Crystal & Symmetry & System & Method & Computed bandgap energy [eV] & experimental value \\
\hline
In$_5$NP$_2$As$_2$ & R3m, rhombohedral & at 4 GPa & HSE06 & 0.00 & - \\
ordered Sc$_{0.75}$Ga$_{0.25}$N & I4/mmm, tetragonal & at 5 GPa & LDA & 0.40 & - \\
Ba$_2$Cu$_2$Cd$_2$S$_5$ & C2/m, monoclinic & +2% uniaxial strain along [001] & DD-RSH-CAM+SOC & 2.73 & unstrained Ba2Cu2Cd2S5 (C2/m): band gap = 2.21 eV (UV-vis diffuse reflectance) \\
WMo$_2$S$_2$Se$_4$ & Cm, monoclinic & +2.4% uniaxial strain along [010] & HISS+SOC & 1.32 & - \\
RbCaSbI$_6$ & P312, trigonal & +0.75% biaxial strain in the (0001) plane & HSE06 & 3.25 & - \\
PtZnF6 & R-3 & - & HSE06 & 4.36 & - \\
CdGeP2 & P-4m2 & - & HISS+SOC & 0.74 & CdGeP2 (chalcopyrite, I-42d): band gap = 1.72 eV (298 K, direct) \\
Sr$_3$Ga$_3$Ge$_2$SbO$_{14}$ & P321, trigonal & +3% biaxial strain in the (0001) plane, other dimensions held & HSE06 & 4.69 & - \\
MoPt$_2$Cu & P4/mmm, tetragonal & - & PBEsol & 0.00 & - \\
γ-InSe & R3m & - & r2SCAN+D3(BJ) & 0.82 & band gap = 1.32 eV (rhombohedral, indirect) \\
Fr$_2$RbBiH$_2$F$_4$ & I4/mmm, tetragonal & - & HSE06 & 3.11 & - \\
Ca2ThTe4 & Cmmm & - & HSE06 & 2.03 & - \\
Ba$_2$CaB$_2$O$_6$ & C2/m, monoclinic & - & r2SCAN+D4 & 4.85 & - \\
ZrTaGa & Imma, orthorhombic & - & HSE06 & 0.00 & - \\
AgAuAs$_2$O$_4$ & Pm, monoclinic & - & HSE06 & 2.25 & - \\
Cu2ZrCl6 & R-3 & - & HSE06+D3 & 3.06 & - \\